Computed values

Within LDA, AlSnTi2 [No. 119] is found to have a mean density of states in a window of roughly ±0.2 eV centred on EF of 0.654 states/eV per atom and an average Fermi velocity of 3.309 10⁵ m/s.

Within HISS+SOC, AgCu2Ti [No. 225] is found to have a mean density of states in a window of roughly ±0.2 eV centred on EF of 0.615 states/eV per atom and an average Fermi velocity of 4.391 10⁵ m/s.

Ca2Co3Au [R-3m] (+1% biaxial strain in the (10-10) plane) was studied in HSE06, where its mean density of states in a window of roughly ±0.2 eV centred on EF equals 0.231 states/eV per atom, its spin polarization near the Fermi level equals 11.61 %, its highest spin moment of any atom equals 1.908 μ_B, its strain-induced change in total energy equals 1.499 meV/atom and its average in-plane stress (tensile positive) equals 1.180 GPa.

Fe2P-type GePd2 was studied in LDA, where its mean density of states in a window of roughly ±0.2 eV centred on EF equals 0.238 states/eV per atom.

Within HISS, Hf2RuV [No. 123] (remark: not the ground state) is found to have a mean density of states in a window of roughly ±0.2 eV centred on EF of 0.217 states/eV per atom, a spin polarization near the Fermi level of -64.79 % and a highest spin moment of any atom of 2.489 μ_B.

Within PBEsol+SOC, AlCu2 [No. 129] is found to have a mean density of states in a window of roughly ±0.2 eV centred on EF of 0.374 states/eV per atom.

Within GFN1-xTB (tight binding), Pt2S2Se4Ti [No. 156] (-0.5% biaxial strain in the (0001) plane) (remark: doubtful: it relaxed to a cell whose proportions differ from the given one's by over 8%) is found to have a mean density of states in a window of roughly ±0.2 eV centred on EF of 1.158 states/eV per atom, a strain-induced change in total energy of 0.326 meV/atom and an average in-plane stress (tensile positive) of -0.471 GPa.

hcp Ni [No. 194] (+1.5% shear strain between [1-100] and [11-20]) was studied in PBEsol, where its mean density of states in a window of roughly ±0.2 eV centred on EF equals 1.980 states/eV per atom, its average Fermi velocity equals 2.000 10⁵ m/s, its spin polarization near the Fermi level equals -82.92 %, its highest spin moment of any atom equals 0.673 μ_B, its strain-induced change in total energy equals 0.800 meV/atom and its τ equals 1.591 GPa. In the lab, unstrained Ni (Fm-3m) shows an ordered moment of 0.62 μB (for Ni, neutron scattering).

Mo3Ti [No. 123] was studied in rSCAN, where its mean density of states in a window of roughly ±0.2 eV centred on EF equals 0.702 states/eV per atom and its average Fermi velocity equals 5.810 10⁵ m/s.

NbVW2 [P4/mmm] was studied in optB88-vdW, where its mean density of states in a window of roughly ±0.2 eV centred on EF equals 0.691 states/eV per atom and its average Fermi velocity equals 6.324 10⁵ m/s.

CuGaHf4 [No. 97] was studied in r²SCAN, where its mean density of states in a window of roughly ±0.2 eV centred on EF equals 0.928 states/eV per atom.

HfMoPt4 [No. 47] was studied in WC, where its mean density of states in a window of roughly ±0.2 eV centred on EF equals 0.567 states/eV per atom.

Within PBEsol, Ru3Si2Zr [No. 191] is found to have a mean density of states in a window of roughly ±0.2 eV centred on EF of 0.739 states/eV per atom, a Hill-averaged shear modulus GH of 109.3 GPa, a Young's modulus E in the Hill approximation of 282.5 GPa, an elastic stiffness constant C11 of 346.3 GPa, an elastic stiffness constant C12 of 131.4 GPa and an elastic stiffness constant C13 of 176.8 GPa.

IrZn2 [No. 225] was studied in LDA, where its mean density of states in a window of roughly ±0.2 eV centred on EF equals 0.355 states/eV per atom and its average Fermi velocity equals 6.779 10⁵ m/s.

Within r²SCAN, NiYZn4 [No. 160] (on the lattice of YPdZn4) is found to have a mean density of states in a window of roughly ±0.2 eV centred on EF of 0.551 states/eV per atom.

AgPtTa6 [No. 200] was studied in HSE12s+SOC (remark: doubtful: the average over energy may be far from the value at the Fermi level itself, and can even change the other way), where its mean density of states in a window of roughly ±0.2 eV centred on EF equals 0.906 states/eV per atom.

Within WC, Cu3Se2 [R32] (on the lattice of Pd3Se2) is found to have a mean density of states in a window of roughly ±0.2 eV centred on EF of 0.958 states/eV per atom.

Mg2Ni [I4/mcm] was studied in TPSS (remark: doubtful), where its mean density of states in a window of roughly ±0.2 eV centred on EF equals 0.339 states/eV per atom.

Within TM, Al2GaGe [No. 160] is found to have a mean density of states in a window of roughly ±0.2 eV centred on EF of 0.276 states/eV per atom and an average Fermi velocity of 9.982 10⁵ m/s.

Ni2PdS4 [Cmmm] was studied in optB88-vdW, where its mean density of states in a window of roughly ±0.2 eV centred on EF equals 0.556 states/eV per atom.

Within LDA, rock-salt CHf [No. 225] is found to have a mean density of states in a window of roughly ±0.2 eV centred on EF of 0.146 states/eV per atom, a ħω_p (directional average) of 3.501 eV and an orientationally averaged ρλ figure of merit of 27.42 10⁻¹⁶ Ω m².

Within r²SCAN, AlMo2Rh [No. 47] is found to have a mean density of states in a window of roughly ±0.2 eV centred on EF of 0.538 states/eV per atom, an average Fermi velocity of 4.605 10⁵ m/s, a ħω_p (directional average) of 5.223 eV and an orientationally averaged ρλ figure of merit of 10.42 10⁻¹⁶ Ω m².

CaCo2Ge2 [No. 139] (on the lattice of BaCo2Ge2) was studied in HSEsol, where its mean density of states in a window of roughly ±0.2 eV centred on EF equals 0.201 states/eV per atom.

Within LDA, Ir2RhCu [Pmm2] is found to have a mean density of states in a window of roughly ±0.2 eV centred on EF of 1.046 states/eV per atom and an average Fermi velocity of 3.399 10⁵ m/s.